Calculated properties

DFT-PBEsol predicts that SnO<sub>2</sub> [P3<sub>2</sub>21] has a volume of 16.7 A^3/atom. When SnO2 (P42/mnm) is measured, the volume is 11.92 Å³/atom (diffraction).
BLYP predicts that PdNa<sub>2</sub>C<sub>2</sub> [P-3m1] (at p = 10 GPa) has a volume of 15.5 A^3/atom.
PET-OMat-S (machine-learned potential) predicts that NiPtFeMn [Pmm2] (biaxial ε<sub>∥</sub> = +3%, (010) plane) has a volume of 13.4 A^3/atom.
PET-OMat-S (machine-learned potential) predicts that PbSi5N8 [I-4] has a volume of 10.9 A^3/atom.
GFN1-xTB (tight binding) predicts that AlIn<sub>5</sub>N<sub>6</sub> [Cm] ([100] axis strained uniaxially by +1.5%) has a volume of 16.6 A^3/atom.
rigid-ion Morse (force field) gives SnTiSi<sub>2</sub>O<sub>8</sub> [P3] a volume of 19.5 A^3/atom.
Stillinger-Weber (force field) gives HgCd<sub>2</sub>SeTe<sub>2</sub> [P3m1] (biaxial ε<sub>∥</sub> = +1.5%, (0001) plane) a volume of 32.5 A^3/atom.
r2SCAN+rVV10 predicts that rhombohedral Bi<sub>2</sub>Se<sub>3</sub> has a volume of 29.1 A^3/atom. Experimentally, it has a volume of 28.38 Å³/atom (diffraction).
DFT-PBEsol gives ordered Mg<sub>0.5</sub>Zn<sub>0.5</sub>O [R-3m] a volume of 9.5 A^3/atom.
PBE+D3(BJ) predicts that ordered Mg<sub>0.5</sub>Hg<sub>0.5</sub>ClBr [Cm] has a volume of 26.3 A^3/atom.
DFT (LDA) gives B<sub>4</sub>N<sub>3</sub>As [P3m1] a volume of 7.3 A^3/atom.
DFT (LDA) gives 1T-NiTe2 [P-3m1] (-0.75% biaxial strain in the (10-10) plane) a volume of 21.6 A^3/atom. Experimentally, unstrained NiTe2 (P-3m1) has a volume of 22.94 Å³/atom (diffraction).
DFT (LDA) gives ordered SnS<sub>0.25</sub>Se<sub>0.25</sub>Te<sub>0.5</sub> [Pm] (biaxial ε<sub>∥</sub> = +0.8%, (001) plane) a volume of 27.3 A^3/atom.
r2SCAN+SOC predicts that SnC<sub>5</sub>Si<sub>2</sub> [P3m1] has a volume of 11.0 A^3/atom.
MACE-MPA-0 (machine-learned potential) gives GaPO<sub>4</sub> [Pmc2<sub>1</sub>] a volume of 9.5 A^3/atom. Experimentally, GaPO4 (P3121) has a volume of 12.74 Å³/atom (293 K, diffraction).
DFT (LDA) predicts that δ-MoN [P63mc] has a volume of 9.7 A^3/atom. In the lab, it shows a volume of 10.01 Å³/atom (diffraction).